r2SCAN+rVV10 predicts that Mo4SeTe7 [#156] (remark: doubtful: two programs disagree under rev-vdW-DF2) has a mh* (harmonic average over directions) of 1.503 mₑ.

HSE predicts that Al4SnSiSe2 [#82] has a formation enthalpy of -0.33 eV/atom.

GGA-PBEsol predicts that Ni3Pd3Ga2 [Pmmm] has a cell volume per atom of 12.8 Å3/atom.

HSE06+D3 gives dehydroxylated pyrophyllite (Al2Si4O11) [#2] a cell volume per atom of 13.1 Å3/atom. When Al2Si4O11 (P-1) is measured, the volume is 13.02 Å³/atom (diffraction).

r²SCAN predicts that CuInSbTe4 [Imma] has a cell volume per atom of 30.7 Å3/atom.

MACE-MPA-0 (machine-learned potential) gives TiCrNb16 [C2/m] a softest optical mode frequency at q = 0 (negative if unstable) of 101.5 1/cm.

SevenNet-0 (machine-learned potential) gives Sr4AuIn3 [#25] a bulk modulus B0 of 30 GPa.

BEEF-vdW predicts that BaSrZr2O6 [#160] has a calculated direct band gap of 3.340 eV.

r2SCAN-L gives MnSnS3 [P21/m] (spins alternating (010) planes) a largest atomic spin magnetic moment of 3.857 Bohr magnetons.

GGA-PBEsol gives BeLi2GeSe4 [#40] a cell volume per atom of 21.8 Å3/atom.

r²SCAN predicts that Ru2RhCo4Ni [P4/mmm] (remark: doubtful) has a softest optical mode frequency at q = 0 (negative if unstable) of 124.5 1/cm.

HSE gives BaAgN [#15] (-1.2% uniaxial strain along [010]) a calculated electronic band gap of 1.17 eV.

r²SCAN gives Mn2Co4GeSb [#123] a formation enthalpy of -0.25 eV/atom.

GGA-PBEsol predicts that NaSbV4O12 [P-1] (+2% biaxial strain in the (001) plane) has an electron band mass of 3.17 mₑ.

r2SCAN+D3(BJ) predicts that Ti3VS3Se5 [P3m1] (remark: doubtful: it includes the strain energy of another functional's geometry) has a formation enthalpy of -1.15 eV/atom.

GGA-PBEsol predicts that D019 Mn3Ga [#194] (at 4 GPa) (remark: not the ground state) has a cell volume per atom of 11.3 Å3/atom.

HSE gives LaLiCu2Ni2 [#164] an average DOS within approximately ±0.2 eV of the Fermi level of 0.385 states/eV per atom.

mBEEF gives W2NbSe4Te2 [#156] an average DOS within approximately ±0.2 eV of the Fermi level of 0.495 states/eV per atom.

PET-OMAD-S (machine-learned potential) gives MgTiRh4Zn2 [P4/mmm] a formation enthalpy of -0.62 eV/atom.

GGA-PBEsol gives W3Sn [#223] a bulk modulus B0 of 263 GPa.

GW (G0W0@PBEsol) predicts that C2Cl4N3P [#63] (at 2 GPa) has a calculated electronic band gap of 5.65 eV.

HSEsol gives Cu3Se2 [#155] a cell volume per atom of 16.4 Å3/atom. Measurements on Cu3Se2 (P-421m) find a volume of 17.54 Å³/atom (diffraction).

PET-OMAD-S (machine-learned potential) predicts that triclinic copper tungstate (+3% uniaxial strain along [001], other dimensions held) has a strain energy of 4.094 meV atom⁻¹ and a longitudinal stress in uniaxial tension (+) or compression (−) of 3.731 GPa.

GGA-PBEsol predicts that Ra2Sr2SiGe [P-4m2] (on the lattice of Ba2Sr2SiGe) has a Hill-averaged shear modulus GH of 11.23 GPa, a Hill Young's modulus EH of 29.57 GPa, an elastic stiffness constant C11 of 40.81 GPa, an elastic stiffness constant C12 of 25.73 GPa, an elastic stiffness constant C13 of 13.70 GPa and an elastic stiffness constant C33 of 54.42 GPa.

GGA-PBEsol predicts that Co7Ge [#25] has an average DOS within approximately ±0.2 eV of the Fermi level of 1.165 states/eV per atom, a spin polarisation in the vicinity of the Fermi level of -61.13 % and a largest atomic spin magnetic moment of 1.647 Bohr magnetons.

HSE predicts that Au8Zn2Sn [#12] has a cell volume per atom of 17.5 Å3/atom.

r2SCAN+D3(BJ) gives InSb3S3Te3 [#6] a formation enthalpy of -0.29 eV/atom.

r²SCAN gives AgSn2Sb [#166] (P2/m order with 50% unlike pairs) a cell volume per atom of 26.2 Å3/atom.

GGA-PBEsol predicts that FeCo4Pt [#216] has a net spin moment of 1.68 μ_B/atom.

GGA-PBEsol gives Ba2CdBi2 [#36] a cell volume per atom of 38.4 Å3/atom.

r²SCAN gives SrCaHf2O6 [#123] (on the lattice of SrPbHf2O6) (remark: doubtful) a mh* (harmonic average over directions) of 1.274 mₑ.

GGA-PBEsol gives W2Fe3Si [#194] (spins parallel) a cell volume per atom of 12.0 Å3/atom.